DFT results

## fischesserite AuAg3Se2
PET-OMAD-S (machine-learned potential) results
E_form: -0.05 eV per atom
measured: formation enthalpy -77 kJ/mol (at 298 K, by galvanic cell measurements)

## Ga3Mn3PtPd2Ba3 [Cm]
GGA-PBEsol results
E_form: -0.30 eV per atom

## BiTaTi2 [P4/mmm]
PET-OMAD-S (machine-learned potential) results
E_form: -0.11 eV per atom

## Al4InGaSe6 [Cm]
PET-OMAD-S+D3(BJ) (machine-learned potential) results
E_form: -0.56 eV per atom